With r2SCAN+rVV10, we obtain for Ti3CN in R3m an atomic volume of 11.5 Å3/atom.
Calculations on NaMgZnAlS4 in I-4 with r²SCAN yield an atomic volume of 21.9 Å3/atom.
Calculations on TiTa2C in P4/nmm with GGA-PBEsol yield an atomic volume of 14.2 Å3/atom.
With GGA-PBEsol, we obtain for Ni3In in P63/mmc an atomic volume of 12.5 Å3/atom.
With r²SCAN, we obtain for Hf5ZnB8 in P-6m2 an atomic volume of 11.3 Å3/atom.
With r²SCAN, we obtain for TaOs4Al3 in P4/mmm an atomic volume of 14.1 Å3/atom.
With r²SCAN, we obtain for Ta2N in P-3m1 (spin-restricted) an atomic volume of 13.3 Å3/atom.
With r2SCAN+rVV10, we obtain for Ba2CdSiF2 in P63/mmc an atomic volume of 24.6 Å3/atom.
Calculations on HfWC2 in P63/mmc with r²SCAN yield an atomic volume of 11.2 Å3/atom.
With r²SCAN, we obtain for Zr4Zn2O in C2/m an atomic volume of 17.5 Å3/atom.
With r2SCAN+rVV10, we obtain for Hg4Al2GeTe5Br8 in I-4 an atomic volume of 31.4 Å3/atom.
Calculations on HfTaC in P3m1 with r²SCAN yield an atomic volume of 14.9 Å3/atom.
With r²SCAN, we obtain for Li2Zn3O4 in P-4m2 an atomic volume of 10.5 Å3/atom.
With r²SCAN, we obtain for BeAl2O4 in Pnma an atomic volume of 8.1 Å3/atom. When it is measured, the volume is 8.14 Å³/atom (diffraction).
With r²SCAN, we obtain for RbScSiO4 in I-4 an atomic volume of 18.7 Å3/atom.
Calculations on Ta8CoSi3 in P422 with r²SCAN yield an atomic volume of 15.9 Å3/atom.
Calculations on Sr-gehlenite (Sr2Al2SiO7) in P-421m with r²SCAN yield an atomic volume of 13.4 Å3/atom.
With r2SCANh, we obtain for Rb2K2Ge8Si in I4mm an atomic volume of 31.9 Å3/atom.
Calculations on Zr6Hg2O in Fm-3m with r²SCAN yield an atomic volume of 19.8 Å3/atom.
With r²SCAN, we obtain for Cr3Si in Pm-3n an atomic volume of 11.5 Å3/atom. Measurements on Cr3Si (Pm-3n) find a volume of 11.81 Å³/atom (diffraction).
With r²SCAN, we obtain for KYC3 in Pmmn an atomic volume of 18.5 Å3/atom.
Calculations on YZrTe2 in P-3m1 with r2SCAN+rVV10 yield an atomic volume of 26.4 Å3/atom.
Calculations on rock-salt ZnS in Fm-3m with r²SCAN yield an atomic volume of 16.2 Å3/atom. In the lab, ZnS (16-layer polytype, P63mc) shows a volume of 19.78 Å³/atom (diffraction).
Calculations on PbGe7O16 in Cmmm with r²SCAN yield an atomic volume of 9.8 Å3/atom.